| Formula | Space group | System | experiment | Method | Remark | Ionization energy [eV] |
|---|---|---|---|---|---|---|
| Sn3Ge | P3m1 | (11-20) surface, 4.5 Å film, hydrogen-capped | - | GGA-PBE | - | 5.31 |
| tetragonal CsHF2 | - | (100)-oriented surface, 15.3 Å thick | - | GGA-PBEsol | - | 7.50 |
| trigonal InGaSb2 | P3m1 | (11-20)-oriented surface, 8.9 Å thick | - | GGA-PBE | - | 4.74 |
| monoclinic CaMg2I6 | C2/m | nanosheet, layer number N = 1 | - | PBE+D3 | - | 6.40 |
| rhombohedral PbSnSSe | R3m | (11-20)-oriented surface, 8.4 Å thick | - | rev-vdW-DF2 | - | 4.65 |
| zinc-blende GaP | F-43m | (110) surface, 3.8 Å film | ionisation energy = 5.95 eV ((110) face) | HSE06 | - | 6.05 |
| tetragonal Y2ScInN4 | I4/mmm | (100)-oriented surface, 4.8 Å thick | - | PBE0 | - | 4.12 |
| monoclinic Sn2SSe | P2_1/m | nanosheet, layer number N = 1 | - | rev-vdW-DF2 | - | 4.56 |
| β-SnF2 | P212121 | (001) surface, 8.2 Å film | - | HSE06@PBE | doubtful: the cells may differ in a second way, such as a distortion that only some of them made, so their differences needn't come from the stated change | 6.42 |
| hexagonal Na3P | - | (0001)-oriented surface, 17.7 Å thick | - | PBE+D3(BJ) | - | 2.67 |
| rhombohedral Hg4ZnS5 | R3m | (11-20)-oriented surface, 8.3 Å thick | - | r2SCAN+D3(BJ) | - | 5.95 |
| α-SnS | Pnma | sheet, 3 layers | SnS (Pnma): ionisation energy = 4.71 eV (single crystal, 300 K, XPS) | LDA | - | 4.83 |